Computed values

Crystal	Space group	System	Theory	Remark	Volume per atom [Å3/atom]	measured
Sn3SiGe2	Imm2, No. 44	-	GGA-PBE	-	29	-
TiS (titanium(II) sulfide)	P4/nmm, No. 129	-	GGA-PBEsol	doubtful: it relaxed to a cell whose proportions differ from the given one's by over 8%	15	TiS (R-3m): volume 14.86 Å³/atom (diffraction)
HfTiGe2	Pmma	-0.75% biaxial strain in the (001) plane	GGA-PBE	-	18	-
γ-TiCu	P4/nmm, No. 129	[110] axis strained uniaxially by +1.5%	GGA-PBEsol	-	14	unstrained TiCu (P4/nmm): volume 14.22 Å³/atom (diffraction)
Fe2PtPdNi8	Pm, No. 6	-	GGA-PBE	-	12	-
MnIn2O4	Fd-3m, No. 227	under biaxial strain of +1.5% in the (001) plane	r²SCAN	-	13	-
Ni2PAs	Amm2	Amm2 order with 39% unlike pairs	MACE-MPA-0 (machine-learned potential)	-	14	-
Zr6AlSb	C2/m, No. 12	-	SevenNet-l3i5 (machine-learned potential)	-	22	-
GeBiSbS4	I-4m2, No. 119	-	PET-OMat-S (machine-learned potential)	-	24	-
hexagonal lanthanum oxysulfide	-	[0001] axis strained uniaxially by +1.2%	MACE-MPA-0 (machine-learned potential)	-	20	unstrained La2O2S (P-3m1): volume 19.70 Å³/atom (diffraction)
zinc-blende ZnS	F-43m	-	PW91	-	20	volume 19.84 Å³/atom (diffraction)
alpha-Ta5Si3	I4/mcm	+1% biaxial strain in the (110) plane	GGA-PBEsol	-	16	unstrained Ta5Si3 (I4/mcm): volume 15.76 Å³/atom (diffraction)
Th2SbN2	I4/mmm	at 2 GPa	r²SCAN	-	22	Th2SbN2 (I4/mmm) at ambient pressure: volume 22.25 Å³/atom (diffraction)
SrTiO3 (STO)	P4/mbm, No. 127	under biaxial strain of -0.8% in the (110) plane	rigid-ion Morse (force field)	-	12	unstrained SrTiO3 (Pm-3m): volume 11.85 Å³/atom (diffraction)
Au4C2Ge	R3m	-	LDA	-	15	-
Cd4Zn2SSe5	P3m1, No. 156	under biaxial strain of -1% in the (0001) plane	MACE-MPA-0 (machine-learned potential)	-	27	-
Hf3Co3Ge2Si	P-62m, No. 189	-	GGA-PBEsol	-	14	-
L10 NiFe	-	under biaxial strain of +0.5% in the (001) plane	EAM (force field)	-	10	unstrained NiFe (P4/mmm): volume 11.49 Å³/atom (diffraction)
Zr2CN	C2/m	-1.6% uniaxial strain along [010]	MACE-MPA-0 (machine-learned potential)	-	13	-
ordered Sc0.6In0.2Al0.2N	R3m, No. 160	-	r²SCAN	-	11	-
cubic perovskite CsCdF3	Pm-3m	+2.4% uniaxial strain along [001]	GGA-PBE	-	19	-
MoReS2Te2	Pmn21, No. 31	-	r2SCAN+D3(BJ)	-	22	-
La2RuAlO6	P4/mmm	at 3 GPa	MACE-MPA-0 (machine-learned potential)	-	12	-
CsMnBi	P4/nmm, No. 129	-	LAK	-	39	-
ordered CuIn0.5Ga0.5O2	P2/m, No. 10	-	GGA-PBE	-	13	-
ZrMoSi	P-62m	at 3 GPa	GGA-PBEsol	-	16	-
CV2	P-3m1	-	GGA-PBE	-	11	CV2 (Pbcn): volume 10.99 Å³/atom (diffraction)
BaAl2HfO6	P21/m	-	GGA-PBEsol	-	14	-
SrPbSn2O6	I-42m, No. 121	[001] axis strained uniaxially by -2%	MACE-MPA-0 (machine-learned potential)	-	14	-
KNa2AgO2	I4mm, No. 107	-	r²SCAN	-	18	-
BaCo2Bi2O	P4/mmm	-	GGA-PBE	-	23	-
AuInSTe	R3m	-	PET-OMAD-S (machine-learned potential)	-	27	-